* Mg3S2Se (space group P-4m2, No. 115): HSE06+BSE refractive index at 589 nm including excitonic effects 2.274
* Hf2Ge (space group I4/mcm), -3% uniaxial strain along [110]: HSE06 computed VBM–CBM gap 0.00 eV [lab value: unstrained Hf2Ge (I4/mcm): band gap 0 eV (metallic, no gap)]
* WFeNi6 (space group P4/mmm), at 10 GPa: PBEsol+DMFT maximum PM-phase persistent d-shell moment 2.598 μB, maximum instantaneous local moment of a d shell 2.765 μB
* Mg2SnZnO4 (space group P2/m), at 16 GPa: HSE06 cell parameter a 5.277 angstrom, b-axis lattice constant 2.992 angstrom, unit-cell edge length c 5.540 angstrom, ρ_calc 5.981 g/cc, mean nearest-neighbor separation 2.086 angstrom, minimum first-shell distance around Zn 2.139 angstrom